Ta3Y4C7 (space group R-3m, No. 166), isolated O solute atom by r2SCAN → heat of solution of oxygen on the carbon sublattice -8.23 eV, heat of solution of oxygen on the carbon sublattice at the solubility limit -1.66 eV, ΔV per O-for-C substitution -4.9 Å³
NbAgKCsS4 (space group C2/c, No. 15) by r2SCAN → electron effective mass in the lightest direction 2.21 mₑ, m*e along the heaviest axis 21 mₑ, energy separation to the next conduction band at the CBM 0.11 eV, minimum energy separation to the next conduction band for states near the CBM 0.02 eV, absolute CBM offset between spin channels 0.00 eV, mh* along the lightest direction 0.91 mₑ
Ir2CuO6(10-10) slab (space group P321, No. 150) by r2SCAN → vacuum work function 6.18 eV
Ag2SrO2 (space group I41/amd, No. 141) by r2SCAN → rigidity modulus 21 GPa, elastic modulus 58 GPa
antiperovskite InCo3N by r2SCAN → largest local moment 1.09 μ_B, saturation magnetisation μ_0M_s 0.69 T, magnitude of the spin polarisation P at the Fermi energy 48 %, lowest energy among non-FM spin configurations, referenced to FM 81 meV per magnetic atom
In2Se2S (space group R3m, No. 160) by the study of doping limits (r2SCAN+rVV10, against HSE06's band edges) → p-type pinning energy relative to the VBM 0.30 eV
In2Ir(0 1 1) slab (space group Fddd, No. 70), slab: large by r2SCAN → adsorption energy E_ads of H at the r2SCAN level -0.71 eV, adsorption energy E_ads of S at the r2SCAN level -0.87 eV, E_ads(H) − E_ads(S) (r2SCAN) 0.16 eV
LiAlSi2As4 (space group Pmn21) by r2SCAN → computed band-gap energy 0.79 eV
TiAlLaSrO6 (space group Pmmm, No. 47) by r2SCAN → mean atomic volume 11.4 Å^3/atom
ZnI2 (space group P3m1) by r2SCAN+rVV10 → incompressibility 18 GPa
W5Ta4 (space group I4/mmm, No. 139) by r2SCAN → incompressibility 262 GPa
Pb3Y8Bi5Te24 (space group Cm) by r2SCAN+rVV10 → theoretical density 6.52 g/cm³, E_coh 3.85 eV atom⁻¹, electronic density of states at the Fermi level N(EF) 0.363 per eV per atom
Mo6HfS14I4Br2Cl6 (space group C2/m, No. 12) by r2SCAN+rVV10 → Wulff-averaged surface energy 0.24 J m-2, proportion of the equilibrium particle surface occupied by the dominant facet type 44 %, Wulff shape flatness 1.65, particle elongation (Gibbs–Wulff construction) 1.03, sphericity of the Wulff shape 0.83, formation energy at a particle size of 5 nm -0.852 eV atom⁻¹
holmium oxide chloride (HoOCl) (space group P4/nmm, No. 129) by HSE06 (remark: 4f levels left out) → computed band-gap energy 6.49 eV
AuPd2Lu5 (space group P4/ncc, No. 130), H in an interstitial position (H_i) by r2SCAN → binding energy Eb of one inserted H atom 1.22 eV, relaxation volume of one H interstitial 0.2 Å³, change in total magnetic moment of the cell on adding one H atom 0.00 μ_B
GaNi2La2 (space group Immm, No. 71) by r2SCAN → rigidity modulus 25 GPa, elastic modulus 67 GPa
Cs2GeTe2S (space group C2/m, No. 12) by HSE06 → computed smallest direct gap 2.36 eV, computed electronic band gap Eg with SOC included 2.24 eV
Zr2Sc6C7 (space group Fm-3m, No. 225) by r2SCAN → rigidity modulus 103 GPa, elastic modulus 253 GPa
sodium indate (NaInO2) (space group R-3m, No. 166) by r2SCAN → net spin moment 0.00 μB per atom
TiScN(3 1 0) slab (space group Cmmm, No. 65) by r2SCAN → surface formation energy 1.91 J m-2
ZnBeO2 (space group P41212), interstitial Au by r2SCAN, against HSE06's band edges → ionization energy of the deepest defect level, measured from the nearer band edge 1.37 eV
Cs2NaYBr6 (space group I4/m) by r2SCAN → mean atomic volume 36.4 Å^3/atom; vs lab value: Cs2NaYBr6 (Fm-3m): volume = 36.12 Å³/atom (diffraction)
Bi4Sn2Pt3Rh3 (space group C2/m, No. 12), neutral Pt-site vacancy (VPt), Pt-rich conditions by r2SCAN+rVV10 → defect formation energy 1.06 eV
SnNiLi (space group F-43m, No. 216) by r2SCAN+rVV10 → incompressibility 75 GPa
Al2ZnSiN4(0 1 0) slab (space group Pc, No. 7) by r2SCAN → E_vac − E_VBM 5.40 eV
Ga2Cd3S6 (space group Fdd2, No. 43) by HSE06 → computed smallest direct gap 2.57 eV
InAgSiSe4 (space group I-4, No. 82) by HSE06 → computed smallest direct gap 2.46 eV
InDy3Se6 (space group Pnnm, No. 58) by r2SCAN (remark: 4f moments left out) → net spin moment 0.00 μB per atom
Sn2LaSe2I3 (space group Cmcm, No. 63) by HSE06 → computed band-gap energy 1.93 eV
Cd14SnTe16 (space group P-42m) by r2SCAN+rVV10 → formation energy from the elements -0.48 eV atom⁻¹
Tl2Ba5Mn5(SO4)12 (space group P2) by r2SCAN+U → mean atomic volume 14.4 Å^3/atom
Pt5Mg3B (space group P-62m, No. 189) by r2SCAN → incompressibility 161 GPa